At the OFR2 level, calcium iridate (Cmcm) shows a magnetic moment per atom of 0.16 μ_B/atom. Measurements on it find a saturation moment per atom of 0.008 μB (polycrystal, 5 K, SQUID magnetometry). At the r2SCAN+D3(BJ) level, ordered Hf0.25Zr0.25Ti0.5Te2 (P21/m) (2/2 SL) shows a calculated Eg of 0.00 eV. At the r2SCAN meta-GGA level, Ca4CdPb2 (R-3m) shows a cell volume per atom of 32.2 Å³/atom. According to DFT-LDA, FeNiZn4Cd2 (P4/mmm) has a density of states N(E) averaged over approximately EF ± 0.4 eV of 0.545 states/eV per atom, a near-EF spin polarization of -30.66 % and a largest local magnetic moment (spin contribution) of 2.033 μB.